First-principles data

- CuAu-I-type PtMn, +1% (100) biaxial strain: PBEsol+DMFT largest persistent d-electron local moment in the paramagnet 3.790 μB, largest instantaneous d-electron local moment 3.915 μB
- HgAlSbSe (space group #160): PET-OMat-S (machine-learned potential) E_f -0.3 eV/atom
- H4PdO2I2 (space group #53), 2.5 GPa: revM06 photon energy at which the absorption coefficient reaches 10 μm⁻¹ 3.856 eV, R(589 nm) 14.10 %, n at 589 nm 2.202, extinction coefficient at 589 nm 0.000, n at 193 nm 1.362, extinction coefficient at 193 nm 0.976
- tetragonal KNbO3, +1% (110) biaxial strain: DFT-HSE06 calculated Eg 2.9 eV
- TiPt2Al (space group P4/mmm): DFT-HSE06 lowest optical-branch frequency at the BZ center (negative for an imaginary mode) 79.78 cm⁻¹
- LaTaN2O (space group #69), -0.75% (001) biaxial strain: DFT-PBEsol calculated Eg 0.6 eV; vs measured: unstrained LaTaN2O (C2/m): band gap = 1.99 eV (powder, diffuse reflectance)
- Ti6CrSb2 (space group #38): PET-OMat-S (machine-learned potential) cell volume per atom 18 Å^3/atom
- WAu5 (space group P-62m), -1.2% biaxial strain in the (0001) plane: PET-OMAD-S (machine-learned potential) strain energy per atom 4.566 meV/atom, mean in-plane stress σ∥ (positive = tensile) -3.899 GPa